Computed values

1. (010)-oriented Ga2AlP2Sb surface (space group Cm, no. 8), t_film = 6.0 Å: DFT-PBEsol CBM depth below vacuum 5.1 eV
2. IrCo3Si2 (space group Pmc21), neutral Si-on-Ir antisite, 24-atom cell: DFT-PBEsol electronic density of states near the Fermi level (within about 0.4 eV) 0.767 states/eV per atom, spin polarisation of the electronic states near the Fermi level -7.34 %, net spin magnetic moment per cell 2.527 μB, highest spin moment of any atom 0.439 μB
3. Zr3Nb4N7 (space group Cm, no. 8), neutral vacancy on the Zr sublattice (site 1 of 3), 42-atom simulation cell, with respect to the elemental phases: r2SCAN+SOC (remark: doubtful: it includes the strain energy of another functional's geometry) formation energy 2.1 eV
4. Ba3RuPd4Au4 (space group P2): DFT-HSE06 V/N 21 A^3/atom
5. AgLiCdSiSe2S2 (space group P1, no. 1): DFT-HSE06 optical absorption threshold at 10 per micron 3.800 eV, R(589 nm) 16.63 %, real part of the complex refractive index at 589 nm 2.377, extinction coefficient k at 589 nm 0.000, real part of the complex refractive index at 193 nm 2.275, extinction coefficient k at 193 nm 1.419
6. (110)-oriented SrCoTeO5 surface (space group C2/c, no. 15), t_film = 10.4 Å: r2SCAN+rVV10 VBM depth below vacuum 4.5 eV
7. Na3N (space group Pm-3m): DFT-r2SCAN lattice constant a 4.709 Å [lab value: a = 4.725 Å (293 K, diffraction)]
8. (110)-oriented Zr2TiNi surface (space group P4mm, no. 99), t_film = 6.5 Å: AM05 calculated band gap 0.0 eV
9. (100)-oriented NpNi2Ge2 surface (space group I4/mmm, no. 139), t_film = 4.0 Å: PBEsol+SOC (remark: not the ground state) E_surf 1.4 J/m²
10. HfTa2Al2 (space group P4/mbm): BLYP electronic density of states near the Fermi level (within about 0.2 eV) 0.565 states/eV per atom
11. UO2Br, two-dimensional (2D) nanosheet: optB86b-vdW+U+SOC CBM depth below vacuum 5.6 eV
12. VFe2C (space group Pna21, no. 33): r2SCAN+rVV10 (remark: doubtful) V/N 10 A^3/atom
13. (10-11)-oriented scandium(III) telluride surface (space group R-3c, no. 167), t_film = 8.9 Å: DFT-PBEsol CBM depth below vacuum 4.4 eV
14. (001)-oriented Sc4TiSb5 surface (space group I4/mmm, no. 139), t_film = 14.4 Å: vdW-DF2 electronic density of states near the Fermi level (within about 0.2 eV) 0.411 states/eV per atom
15. YGeS (space group P4/nmm), (101) surface, 10.3 Å film: DFT-r2SCAN E_surf 0.9 J/m²
16. CoCu5Al4 (space group C2/m), (010) surface, 7.9 Å film: BEEF-vdW (remark: doubtful: it includes the strain energy of another functional's geometry) E_surf 1.3 J/m²
17. MgAc2O4 (space group I4/mmm, no. 139), neutral vacancy on the Mg sublattice, 35-atom supercell: MS2 net spin magnetic moment per cell 1.996 μB, highest spin moment of any atom 0.286 μB
18. (110)-oriented Ti2WCu surface (space group P4/mmm, no. 123), t_film = 6.7 Å: r2SCAN+SOC E_vac − E_F 4.5 eV
19. Ni2AgIn2, thin (0001)-oriented layer, slab thickness of about 10 Å, surface indexed in the ordered cell: DFT-r2SCAN E_vac − E_F 4.3 eV
20. (10-10)-oriented BaTaSe3 surface (space group P63/mmc, no. 194), t_film = 18.4 Å: vdW-DF-cx (remark: doubtful: it includes the strain energy of another functional's geometry) E_surf 0.4 J/m²
21. α-tantalum hemicarbide, In substituting for Ta, 1 in every 18 substituted: DFT-PBEsol substitution energy 3.4 eV
22. (010)-oriented BaScCuSe3 surface (space group P21/m, no. 11), t_film = 4.0 Å: AM05 calculated band gap 2.2 eV
23. InGa3Al3As7 (space group R3m, no. 160), neutral As-on-Al antisite defect (site 3 of 3), 42-atom supercell: r2SCAN+D3(BJ) calculated max. energy gap near E_F 0.208 eV, calculated HOMO-LUMO energy gap ΔE_HL 0.208 eV
24. aluminum chloride (space group R-3, no. 148), two-dimensional (2D) nanosheet, number of layers: 2: optB88-vdW (remark: doubtful) directional harmonic mean hole mass ⟨1/m_h*⟩⁻¹ 1.931 m₀